Simulation summary

Mg2PtSn (P4/mmm), Cu substituting for Pt, 1 in 8 by r²SCAN -> lattice constant a 3.168 Å, lattice constant c 7.685 Å, mean distance from the doped site to its 8 nearest neighbours 2.731 Å, change in volume per atom 0.276 %
Ca5Ge3O (Fmmm) by r²SCAN -> lattice constant a 10.94 Å, lattice constant b 10.95 Å, lattice constant c 14.72 Å
Be2H4BNO3F2 (#146), Si_B defect, 1 out of 4 by HSE06+D3 -> lattice constant a 4.475 Å, lattice constant c 19.37 Å, mean distance from the doped site to its 3 nearest neighbours 1.626 Å, change in volume per atom 2.978 %
Au4In3Sb (I4/mmm), Al substituting for In (site 1 of 2), 1 in 12 by r²SCAN -> lattice constant a 5.630 Å, lattice constant c 11.44 Å, mean distance from the doped site to its 6 nearest neighbours 2.660 Å, change in volume per atom -1.203 %
Pt2B (#194) by GGA-PBEsol -> lattice constant a 2.902 Å, lattice constant c 10.33 Å
MgC2 (#136), Pd_Mg defect, 1 out of 16 by HSE06 -> lattice constant a 3.928 Å, lattice constant c 4.898 Å, change in volume per atom -0.997 %
CdZn5O6 (#21) by r²SCAN -> lattice constant a 4.645 Å, lattice constant b 13.85 Å, lattice constant c 4.643 Å
LiAlTe2 (I-42d), Cd substituting for Al, 1 in 16 by r²SCAN -> lattice constant a 6.407 Å, lattice constant c 11.82 Å, mean distance from the doped site to its 4 nearest neighbours 2.813 Å, change in volume per atom 0.530 %
Zr3Ti3SiAs2 (#189) by r²SCAN -> lattice constant a 6.960 Å, lattice constant c 3.778 Å, density 6.235 g/cm³, mean distance to the nearest neighbour 2.667 Å, shortest distance between two atoms 2.529 Å
PdNi2Ge2 (#1) by r²SCAN -> lattice constant a 3.667 Å, lattice constant b 5.302 Å, lattice constant c 6.911 Å
GaAl2P2Sb (#8) by r²SCAN -> lattice constant a 13.34 Å, lattice constant b 4.024 Å, lattice constant c 5.700 Å
Au2Al, (110)-oriented slab, with a thickness of about 10 Å by GGA-PBEsol -> lattice constant a 6.880 Å, lattice constant b 8.955 Å, mean distance to the nearest neighbour 2.555 Å, height between the outermost atoms 8.878 Å
MoWS2Te2 (P-6m2) by rev-vdW-DF2 -> lattice constant a 3.336 Å, lattice constant c 13.30 Å
NbPt2 (#71), Pb_Pt defect, 1 out of 18 by r²SCAN -> lattice constant a 2.830 Å, lattice constant b 4.004 Å, lattice constant c 8.543 Å, mean distance from the doped site to its 12 nearest neighbours 2.902 Å, change in volume per atom 1.985 %
La2Rh4Ge3Si (P-4m2), Au substituting for Rh (site 1 of 3), 1 in 16 by r²SCAN -> lattice constant a 4.265 Å, lattice constant c 10.16 Å, mean distance from the doped site to its 4 nearest neighbours 2.617 Å, change in volume per atom 0.661 %
Rb2Li2ThO4 (#12), Ta_Th defect, 25% Ta doping by r²SCAN -> lattice constant a 12.54 Å, lattice constant b 3.596 Å, lattice constant c 6.725 Å, mean distance from the doped site to its 6 nearest neighbours 2.028 Å, change in volume per atom -2.522 %
Ge4SSe3 (#6) by r2SCAN+rVV10 (remark: doubtful: two programs disagree under rev-vdW-DF2) -> lattice constant a 4.521 Å, lattice constant b 3.755 Å
UPbO4 (#57), Ga_Pb defect, 1 out of 4 by GGA-PBEsol -> lattice constant a 5.582 Å, lattice constant b 7.927 Å, lattice constant c 8.250 Å, mean distance from the doped site to its 3 nearest neighbours 1.788 Å, change in volume per atom 1.089 %
BaMgTe2O7 (#40), As_O defect (site 1 of 5), 1 out of 28 by HSE06 -> lattice constant a 5.636 Å, lattice constant b 15.77 Å, lattice constant c 7.307 Å, mean distance from the doped site to its 2 nearest neighbours 2.547 Å, change in volume per atom 3.824 %
Ag2Ga2SeTe3 (#5), P_Te defect (site 2 of 2), 1 out of 12 by r²SCAN -> lattice constant a 13.20 Å, lattice constant b 6.240 Å, lattice constant c 6.220 Å, mean distance from the doped site to its 4 nearest neighbours 2.376 Å, change in volume per atom -2.466 %
ZrN (#189) by r²SCAN -> lattice constant a 5.477 Å, lattice constant c 3.049 Å, density 6.617 g/cm³, mean distance to the nearest neighbour 2.219 Å, mean distance from Zr to its 3 nearest neighbours 2.241 Å [observed: ZrN (Fm-3m): density 7290 kg/m³, or 7.29 g/cm³ (theoretical pore-free density)]
cubic HfV2O7 (#205) by r²SCAN -> lattice constant a 8.873 Å [observed: a = 8.753 Å (diffraction)]
GeSi5 (#6) by r²SCAN -> lattice constant a 3.858 Å, lattice constant b 6.377 Å, lattice constant c 10.20 Å
ZnAl2O4 spinel by r²SCAN -> lattice constant a 8.081 Å, density 4.616 g/cm³, mean distance to the nearest neighbour 1.917 Å, mean distance from Zn to its 4 nearest neighbours 1.949 Å [observed: a = 8.088 Å (spinel, 298 K), density 4.58 g/cm³ (293 K)]